Calculations on hexagonal NiSi (nickel monosilicide) (P6₃/mmc) (wurtzite starting geometry) with GGA-PBEsol yield a ΔH_f of -0.02 eV/atom. In the lab, NiSi (Pnma) shows a formation enthalpy of -86.3 kJ/mol.

Calculations on trigonal TiSi₂C₃ (P3m1) with r²SCAN (remark: doubtful: it includes the strain energy of another functional's geometry) yield a ΔH_f of 0.34 eV/atom.

With GGA-PBE, we obtain for monoclinic Co₃PdSiGe (Pm) a ΔH_f of -0.27 eV/atom.

With DFT-LDA, we obtain for tetragonal LiInSe₂ (lithium indium diselenide) (I4/mcm) a ΔH_f of -0.71 eV/atom.

With DFT-LDA, we obtain for tetragonal Ru-Co-Al compound RuCoAl₂ (P4/mmm) a ΔH_f of -0.63 eV/atom.

Calculations on Bi2InN3 (P-3m1) with PET-OMat-S (machine-learned potential) yield a ΔH_f of 0.60 eV/atom.

With GGA-PBE, we obtain for monoclinic SnSi₂O₆ (C2) a ΔH_f of -2.30 eV/atom.

With r2SCAN+D3(BJ), we obtain for orthorhombic tantalum tungsten molybdenum selenide TaWMo₂Se₈ (Pmm2) a ΔH_f of -0.75 eV/atom.